AgSnBi2Te4 [P2/m], at 4 GPa
functional: r²SCAN-L
volume per atom: 29 Å3/atom

Cs$_2$HAuI$_6$ [I4/mmm]
functional: DFT (r2SCAN)
volume per atom: 42 Å3/atom

Sn$_4$Mg$_4$Te$_3$Se$_5$ [Cmm2]
functional: r²SCAN+rVV10
volume per atom: 31 Å3/atom

BeCu$_3$S$_4$ [P$\bar{4}$3m]
functional: HSE03+SOC
volume per atom: 17 Å3/atom

Y$_2$Sc$_2$InN$_5$ [Imm2]
functional: MACE-MPA-0 (machine-learned potential)
volume per atom: 13 Å3/atom

cubic PdSe$_2$
functional: PET-OMat-S (machine-learned potential)
volume per atom: 21 Å3/atom
experimental value: PdSe2 (Pbca): volume 21.20 Å³/atom (diffraction)

Cu2HgPbS2Te2 [Fmm2]
functional: DFT (PBEsol)
volume per atom: 26 Å3/atom

HgWO$_4$ [Cmcm]
functional: PET-OMAD-S (machine-learned potential)
volume per atom: 13 Å3/atom
experimental value: HgWO4 (C2/c): volume 13.47 Å³/atom (295 K, diffraction)

TiWAs$_2$ [Pmc2$_1$]
functional: DFT (PBEsol)
volume per atom: 16 Å3/atom

HgGaCl$_4$ [P$\bar{1}$], under uniaxial strain of +1.2% in the [100] direction
functional: r²SCAN+D3(BJ)
volume per atom: 27 Å3/atom

W$_3$SnSe$_8$ [P$\bar{6}$m2]
functional: rev-vdW-DF2
volume per atom: 22 Å3/atom

Ge$_3$Te$_4$ [R$\bar{3}$m], under 4 GPa pressure
functional: r²SCAN+rVV10
volume per atom: 25 Å3/atom

LaAlP$_2$O$_6$ [R$\bar{3}$m], under 5 GPa pressure
functional: DFT (PBEsol)
volume per atom: 11 Å3/atom

Hg$_2$Cd$_3$S$_4$Te [R3m], +1.5% biaxial strain parallel to (10$\bar{1}$0)
functional: DFT (r2SCAN)
volume per atom: 28 Å3/atom

GeSi$_5$ [P3m1], under uniaxial strain of -2.4% in the [11$\bar{2}$0] direction
functional: DFT (LDA)
volume per atom: 20 Å3/atom

SiGeC2 [P3m1], at 8 GPa
functional: GFN1-xTB (tight binding)
volume per atom: 11 Å3/atom